* W2TaHfGe2 in P4mm: GGA-PBEsol energy of formation -0.2 eV per atom
* ZnRhMg5 in P4/mmm: HSE bulk modulus 53 GPa
* MgPb3S4 in P4/mmm, +2% (001) biaxial strain: HLE16 hole mass (harmonic mean over directions) 0.253 m_e
* MnPtY in Pmma: DFT-LDA (remark: not the ground state) density of states within about 0.2 eV of the Fermi level 1.025 states/eV per atom, spin polarisation near the Fermi level -32.65 %, largest spin moment on one atom 0.965 μB
* NbTiBa2O6 in P4/mmm, applied [100]–[001] shear of +2.25%: r²SCAN density of states within about 0.2 eV of the Fermi level 0.213 states/eV per atom, energy relative to the unstrained cell 2.239 meV/atom, shear stress 2.400 GPa
* C6H14O5 in C2, under 6 GPa: r²SCAN+D3(BJ) volume 6 Å³ per atom [experimental value: C6H14O5 (C2) at ambient pressure: volume = 7.92 Å³/atom (296 K, diffraction)]
* AuBa in Pnma, uniaxially strained by +1.5% along [010]: SCAN density of states within about 0.2 eV of the Fermi level 0.632 states/eV per atom
* In4Au2Pd in R-3m: SevenNet-l3i5 (machine-learned potential) volume 23 Å³ per atom